| Formula | Space group | Case | Method | Remark | Result | observed |
|---|---|---|---|---|---|---|
| zinc-blende AlN | - | -1% (001) biaxial strain | PBEsol | - | atomic volume 10.4 Å³/atom | unstrained AlN (P63mc): volume 10.43 Å³/atom (diffraction) |
| Be5 S1 Te4 | R3m | +1% (101̄0) biaxial strain | SevenNet-l3i5 (machine-learned potential) | without LO-TO splitting | highest optical phonon frequency at Γ 516 1/cm | - |
| ZrTa3Si4Te4 | I4mm | - | rVV10 | - | E_f -0.38 eV/atom | - |
| InAl4SbAs4 | Imm2 | +1.5% biaxial strain in the (001) plane | sX-LDA | - | calculated minimum direct band gap 1.215 eV | - |
| ZrPt8 | I4/mmm | - | GFN1-xTB (tight binding) | - | atomic volume 18.0 Å³/atom | - |
| Pb3MoO6 | R-3 | - | HSE12s | without LO-TO splitting | highest optical phonon frequency at Γ 776 1/cm | - |
| Ca2Co2AgAuGe4 | C222 | - | LDA | not the ground state; doubtful: it includes the strain energy of another functional's geometry | energy of mixing ΔE_mix (reference states: CaCoAuGe₂ and CaCoAgGe₂, both in space group I4̄m2) -0.984 meV atom⁻¹ | - |
| Pb1 S1 Sn1 Te1 | P2/m | - | HSE06 | - | calculated bandgap 0.20 eV | - |
| As1 Ba1 Mn2 Sb1 | I4mm | - | LDA | not the ground state | density of electronic states g(E) within roughly 0.2 eV on either side of the Fermi level 0.804 states/eV per atom; spin polarisation near the Fermi level -16.22 %; maximum local spin moment 1.887 μ_B | - |
| Hf1 Ru1 Si2 Ti1 | I4̄m2 | - | MACE-MPA-0 (machine-learned potential) | - | Hill shear modulus 56.41 GPa; Young's modulus E in the Hill approximation 152.3 GPa; elastic stiffness constant C11 191.1 GPa; elastic stiffness constant C12 155.8 GPa; elastic stiffness constant C13 134.8 GPa; elastic stiffness constant C33 313.5 GPa | - |
| Ga2 Pt1 Rh3 | P2/m | +3% (001) biaxial strain | AM05 | - | density of electronic states g(E) within roughly 0.2 eV on either side of the Fermi level 0.764 states/eV per atom | - |
| Hg1 P2 | P6₃/mmc | - | r2SCAN+D3(BJ) | - | calculated bandgap 0.38 eV | - |